Simulation summary

Q: What does HSE06@PBE give for Ge2SiN4 in I-42d, no. 122?
A: The computed widest gap near the Fermi level is 3.825 eV and the computed gap between filled and empty levels is 3.825 eV.

Task: estimate the r2SCAN+rVV10 result for the (010) facet of Pt3Sc2Si2 in Pbam, no. 55 (13.0 Å film) (remark: doubtful: it includes the strain energy of another functional's geometry).
Answer: surface energy 2.19 J/m2

Q: What does revPBE give for rock salt ZrN (remark: doubtful: it includes the strain energy of another functional's geometry)?
A: The formation energy is -1.58 eV/atom.
When ZrN (Fm-3m) is measured, the formation enthalpy is -365.3 kJ/mol (fcc metal lattice, 298 K).

Task: estimate the HSE06@PBE result for the (11-20) surface of AlYO3 in P3m1 (9.9 Å film).
Answer: electron affinity 1.51 eV

Q: What does DFT (PBE) give for a two-dimensional structure of Ga3TeSe2?
A: The mean distance to the nearest neighbour is 2.518 Å, the height between the outermost atoms is 5.188 Å, the lattice constant a is 6.789 Å, the mean distance from Se to its 3 nearest neighbours is 2.506 Å and the mean distance from Te to its 3 nearest neighbours is 2.691 Å.

Task: estimate the r2SCAN meta-GGA result for FeS in P4/nmm.
Answer: density of states within about 0.2 eV of the Fermi level 0.482 states/eV per atom and mean Fermi velocity 3.374 10⁵ m/s

Q: What does DFT (PBE) give for a (111) film of Ta (about 10 Å thick, with Au for the outermost Ta)?
A: The work function is 4.60 eV.

Task: estimate the LAK result for an O-on-N substitution (O_N) in Ti2CN in I41/amd, no. 141 (1 in 8) (remark: doubtful: it includes the strain energy of another functional's geometry).
Answer: substitution energy -1.99 eV

Q: What does DFT (PBE) give for ordered PdSn0.5Ge0.5 in Pmn21, no. 31?
A: The volume is 18.5 Å³/atom.

Task: estimate the DFT (PBEsol) result for the (010) facet of MoW2Ta2 in Fmm2, no. 42 (6.8 Å film).
Answer: surface energy 3.16 J/m2

Task: estimate the DFT (PBE) result for ordered Si2.25Ge0.75N4 in P1, no. 1 (remark: doubtful: it includes the strain energy of another functional's geometry).
Answer: formation energy -0.82 eV/atom

Q: What does DFT-LDA give for a B-on-C substitution (B_C) in Hf3CN2 in P-3m1, no. 164 (1 in 4)?
A: The substitution energy is 1.12 eV.

Task: estimate the PBE+D3(BJ) result for the (10-10) facet of 2H-AlN (13.5 Å film).
Answer: electron affinity 2.84 eV
Measurements on AlN (P63mc) find an electron affinity of 1.9 eV.

Task: estimate the SCAN result for ordered GeTe0.75Se0.25 in R3m, no. 160 (remark: doubtful: it includes the strain energy of another functional's geometry).
Answer: formation energy -0.07 eV/atom

Q: What does DFT-LDA give for a neutral Ga-site vacancy (V_Ga) in zinc blende GaAs in F-43m, no. 216 (32-atom cell) (remark: doubtful: the moment doesn't fit the electron count, so bands are partly filled on this k-mesh)?
A: The net spin moment of the cell is 1.244 μB and the largest spin moment on one atom is 0.076 μB.

Q: What does DFT (PBEsol) give for Hf2CoNi3Si4 in C222?
A: The volume is 13.2 Å³/atom.

Task: estimate the DFT (PBE) result for an Au-on-Pt substitution (Au_Pt) (next to 4 Mn, 6 Ni and 2 Pt) in Ni5PtFeMn in Pmm2, no. 25 (1 in 4).
Answer: lattice constant a 3.654 Å, lattice constant b 7.246 Å, lattice constant c 7.276 Å, mean distance from the doped site to its 12 nearest neighbours 2.672 Å and change in volume per atom 0.626 %

Q: What does DFT (PBEsol) give for the (010) facet of ordered In0.8Al0.2P0.6As0.4 in Cm, no. 8 (8.3 Å film)?
A: The mean distance to the nearest neighbour is 2.477 Å, the distance between the film's outermost nuclei is 7.111 Å and the shortest distance between two atoms is 2.331 Å.

Task: estimate the r2SCAN meta-GGA result for the (11-20) facet of InAgAu3 in P3m1, no. 156 (6.9 Å film).
Answer: work function 4.60 eV

Q: What does PW91 give for a neutral Ni vacancy in Be4NiSi in F-43m (24-atom cell, from the pure elements) (remark: doubtful: it includes the strain energy of another functional's geometry)?
A: The formation energy is 2.75 eV.

Task: estimate the r2SCAN+rVV10 result for a two-dimensional structure of Hf4P2Se3SCl2 (remark: doubtful).
Answer: electron affinity 5.04 eV

Task: estimate the r2SCAN+rVV10 result for a two-dimensional structure of 2H-WS2 (3 layers).
Answer: ionization energy 5.40 eV
When WS2 (R3m) is measured, the ionisation energy is 5.74 eV (film, 1 layer).

Task: estimate the DFT (PBE) result for a neutral Al-site vacancy (V_Al) in AlSb in Cmc21, no. 36 (under -1% of biaxial strain in the (10-10) plane, 32-atom cell) (remark: doubtful).
Answer: net spin moment of the cell 0.248 μB and largest spin moment on one atom 0.022 μB

Q: What does DFT (PBEsol) give for As substituting for Ge (next to 4 Ge) in SiGe in R-3m (1 in 16)?
A: The substitution energy is 0.42 eV.

Task: estimate the DFT (PBEsol) result for a Bi-on-Se substitution (Bi_Se) in a sheet of NbHfSeSTe2 (1 in 6).
Answer: work function 4.67 eV

Task: estimate the PET-MAD-S 1.6+D3(BJ) (machine-learned potential) result for a two-dimensional structure of ordered Hf0.5Zr0.5SeS.
Answer: formation energy -1.64 eV/atom

Q: What does DFT (PBE) give for Ta4Cu3PtAl8 in Immm?
A: The formation energy is -0.08 eV/atom.

Q: What does DFT (PBEsol) give for the (100) surface of Si5C3Ge2 in C2 (11.4 Å film)?
A: The electron affinity is 4.29 eV.

Task: estimate the PBE+D3(BJ) result for a two-dimensional structure of ordered InSe0.625S0.375 in Cm, no. 8 (2 layers) (remark: doubtful).
Answer: electron affinity 4.55 eV

Q: What does r2SCAN meta-GGA give for the (100) facet of ordered PdGe0.5Si0.5 in Pmn21, no. 31 (3.4 Å film)?
A: The density of states within about 0.2 eV of the Fermi level is 0.388 states/eV per atom.

Q: What does PET-OMat-S (machine-learned potential) give for Nb3Al8 in C2/m?
A: The volume is 16.2 Å³/atom.

Q: What does PET-OMat-S (machine-learned potential) give for AlGaInAs3 in P3m1, no. 156?
A: The volume is 25.6 Å³/atom.